* Mg4Ni3 [C2/m]: MACE-MPA-0 (machine-learned potential) lowest zone-center optical phonon frequency (negative if imaginary) 28.91 cm^-1
* TiNbN2 [I41/amd], (001) surface, 10.7 Å film: PBEsol E_surf 1.40 J m-2
* Al3P2As [P3m1, no. 156]: HSE06@PBE calculated minimum direct band gap 3.220 eV
* BaPdF4 (barium palladium fluoride) [I4/mcm, no. 140], neutral H_i defect, 24-atom cell, from the pure elements: MACE-MPA-0 (machine-learned potential) defect formation energy 0.00 eV
* L12 PtAu3(111) surface, 7.0 Å film: WC (remark: doubtful: it includes the strain energy of another functional's geometry) E_surf 1.16 J m-2
* Hf2CO [R-3m, no. 166], Ti_Hf defect, 1 in 14: r²SCAN ΔE_sub -0.07 eV
* Ga3Al2P2As3(100) surface [Imm2, no. 44], 4.0 Å film: PBE E_surf 0.54 J m-2
* CaAgZn intermetallic [C2/m, no. 12], (001) slab, 5.3 Å film: PET-OMat-S (machine-learned potential) E_surf 0.54 J m-2
* MoW3S12 (molybdenum tungsten sulfide) [P4, no. 75]: rev-vdW-DF2 direction-averaged hole mass mh (harmonic mean) 3.033 mₑ
* RhCo intermetallic [R-3m, no. 166], (11-20) slab, 3.9 Å film: MACE-MPA-0 (machine-learned potential) E_surf 2.25 J m-2
* TaW2MoS8 (tantalum tungsten molybdenum sulfide) [Pmm2, no. 25]: PBE electronic DOS in a window of about ±0.4 eV centered on the Fermi energy 0.208 states/eV per atom
* rhombohedral germanium telluride(11-20) surface, 16.9 Å film: PBE IP 4.77 eV
* orthorhombic tridymite (SiO2) [C2221], (110) surface, 4.4 Å film: HSE06@PBE IP 9.72 eV; vs experiment: SiO2 (amorphous): ionisation energy 9.4 eV
* HfTi2VO8 (hafnium titanium vanadium oxide) [Pm, no. 6], neutral Vac_O defect (site 4 of 8), 24-atom cell: PBEsol calculated largest gap near EF 1.413 eV, calculated HOMO-LUMO gap 0.000 eV
* Bi4SSe3Te2 [C2/m], sheet, 1 layer: PBE+D3(BJ) calculated minimum direct band gap 1.128 eV
* wurtzite indium antimonide(10-10) surface [P6_3mc, no. 186], 12.1 Å film: PBEsol+D3(BJ) calculated minimum direct band gap 0.538 eV; vs experiment: bulk InSb (cubic, F-43m): band gap 0.18 eV (300 K)
* NaMoO2 (sodium molybdenum oxide) [R-3m, no. 166], (11-20) slab, 7.1 Å film: PBE calculated energy gap 0.00 eV
* zinc-blende TiC [F-43m], (110) surface, 10.0 Å film: LDA E_vac − E_CBM 3.68 eV
* Fe4Co intermetallic [I4/m, no. 87], (110) slab, 13.5 Å film: BLYP work function φ 3.34 eV
* lithium bismuthate(11-20) surface [R-3c, no. 167], 10.9 Å film: HSE06@PBE IP 8.72 eV
* TaNb3Mo2 [P-3m1], (11-20) surface, 9.1 Å film: SevenNet-0 (machine-learned potential) E_surf 2.47 J m-2
* WMoS2Se2 [P-3m1, no. 164], Nb_W defect, 1 in 6: HSE06 (remark: doubtful) calculated largest gap near EF 1.032 eV, total magnetic moment per cell 0.497 μB, largest on-site spin moment 0.141 μB; vs experiment: WMoS2Se2 (alloy, P63/mmc): optical gap 1.74 eV (nanostructure, UV-Vis absorbance)
* MgCdO2 (magnesium cadmium oxide) [P4/mmm, no. 123]: AM05 highest phonon frequency at q = 0 for the cell used in the calculation 488.5 cm^-1, ΔE_mix vs. Fm-3m CdO and Fm-3m MgO 115.5 meV per atom
* Na8Tl2Cl7FBr2 [Pm, no. 6]: PET-MAD-S 1.6 (machine-learned potential) ΔHf -1.94 eV atom⁻¹
* Hf4PdCd [C2/m], (100) surface, 17.8 Å film: r²SCAN electronic DOS in a window of about ±0.2 eV centered on the Fermi energy 0.999 states/eV per atom
* CdSiCS(11-20) surface [P3m1, no. 156], 10.0 Å film: PBEsol E_vac − E_CBM 3.99 eV
* Ta2AsP [Imm2, no. 44]: r²SCAN electronic DOS in a window of about ±0.2 eV centered on the Fermi energy 0.129 states/eV per atom
* TaMoSe4 (tantalum molybdenum selenide) [P-6m2, no. 187], I_Se defect (next to 3 Mo), 1 in 16: optB88-vdW (remark: doubtful: the average over energy may be far from the value at the Fermi level itself, and can even change the other way) electronic DOS in a window of about ±0.4 eV centered on the Fermi energy 0.428 states/eV per atom
* Ti2CGe MAX phase, Sc_Ti defect, 1 in 16: PBEsol (remark: doubtful: it includes the strain energy of another functional's geometry) ΔE_sub 0.42 eV
* Tl2Ga2TeSe3 [Fmm2, no. 42]: PW91 (remark: doubtful: it includes the strain energy of another functional's geometry) ΔHf -0.49 eV atom⁻¹
* SiGe [P-6m2, no. 187], N_Ge defect, under +0.8% of biaxial strain in the (0001) plane, 1 in 18: r²SCAN ΔE_sub 1.90 eV
* InGa2SbAs2(11-20) surface [P3m1, no. 156], 6.4 Å film: PBE calculated energy gap 0.41 eV